{"formula": "Rb4BiGa(IO3)10", "sg": "C2", "xc": "r2SCANh", "E_f [eV atom⁻¹]": -0.70}
{"formula": "HgZn2Te3 (mercury zinc telluride)", "sg": "Cc", "xc": "HSE06 hybrid DFT", "calculated direct gap E_g^dir [eV]": 1.43, "calculated E_g (with SOC) [eV]": 1.13}
{"formula": "GdNi(SO4)(OH)3", "sg": "Pnma", "xc": "r2SCAN+U", "remark": "the magnetic order is undecided", "site magnetic moment (max.) [μB]": 6.88, "J_s [T]": 0.00, "min(E_non-FM) − E_FM [meV per magnetic atom]": -4}
{"formula": "NpSc5Ru6", "sg": "Cmmm", "xc": "r2SCAN meta-GGA", "E_f [eV atom⁻¹]": -0.60}
{"formula": "PrOBr (praseodymium oxybromide)", "sg": "P4/nmm", "observed": "volume = 20.59 Å³/atom (293 K, diffraction)", "xc": "r2SCAN+rVV10", "cell volume per atom [Å³/atom]": 20.7}
{"formula": "Ba12Sr4Ti15GeO48", "sg": "Cm", "xc": "r2SCANh", "net magnetization [μB per atom]": 0.00}
{"formula": "Y2AgS", "sg": "Cmcm", "xc": "r2SCAN+rVV10", "bulk modulus K [GPa]": 85}
{"formula": "Ca3Pt2Zn2P4", "sg": "P-3m1", "xc": "r2SCAN meta-GGA", "ρ [g cm⁻³]": 5.90, "decomposition energy ΔE_d (compound minus competing phases) [meV/atom]": 23, "cohesion energy [eV atom⁻¹]": 4.17, "total DOS at the Fermi energy [per eV per atom]": 0.23}
{"formula": "PbMg7Sc16O32 (lead magnesium scandium oxide)", "sg": "P-43m", "xc": "r2SCAN, quasi-harmonic to first order", "mean linear thermal expansion coefficient at 300 K from r2SCAN [×10⁻⁶ K⁻¹]": 6.9, "linear thermal expansivity α averaged from 300 K to 1000 K using the r2SCAN meta-GGA [×10⁻⁶ K⁻¹]": 8.5, "Grüneisen γ (300 K, r²SCAN)": 1.19, "r2SCAN thermal pressure coefficient at 300 K [MPa/K]": 3.07}
{"formula": "antiperovskite Sc3SnC", "xc": "DFT (PBEsol)", "cell volume per atom [Å³/atom]": 18.0}
{"formula": "Sb3Te4", "sg": "R-3m", "xc": "r2SCAN+rVV10", "cell volume per atom [Å³/atom]": 32.0}
{"formula": "Al3SeS3", "sg": "I-43m", "case": "(100) surface", "xc": "RPBE", "E_ads(H) from RPBE [eV]": 0.03, "adsorption energy of OH calculated with the RPBE functional [eV]": -0.80, "RPBE ΔΔE_ads (H − OH) [eV]": 0.83}